Computed values

* beta-tin monoselenide(010) surface, top layer Sn, then Se, from the bulk band edges: HSE06 ionization potential 4.34 eV [experiment: SnSe (orthorhombic (GeS-type, Pnma)): ionisation energy 4.92 eV ((100) face, XPS secondary cut-off)]
* tetragonal magnesium tantalate (MgTa2O6) [P42/mnm, #136], (100)-oriented surface, top layer 3 O, then MgTa2, from the bulk band edges: HSE06 ionization potential 9.06 eV
* CaAg4Sb2 [R-3m], (10-11) surface, ending in Ag over Ag: r²SCAN workfunction 4.08 eV
* orthorhombic CrLaS3(001) surface [Pnma, #62], top layer S, then La, from the bulk band edges: HSE06 ionization potential 5.01 eV
* ScRh2Si2 [I4/mmm], (101) surface, ending in Sc over Rh: r²SCAN workfunction 3.24 eV
* tetragonal AlAgSiSe4 [I-4, #82], N atom occupying a Se lattice site: DD-RSH-CAM (remark: further charges may be stable) acceptor ionization energy (0/-1) 0.58 eV, trap depth E_c − E_t (0/-1) 2.87 eV
* RhI3 [C2/m]: HSE06 calculated band gap energy E_g of the free-standing monolayer 2.24 eV
* monoclinic NbTi5O12(110) surface [C2/m, #12], top layer O, then O and 2 Ti: r²SCAN outward relaxation of surface O atoms relative to the slab center 0.21 Å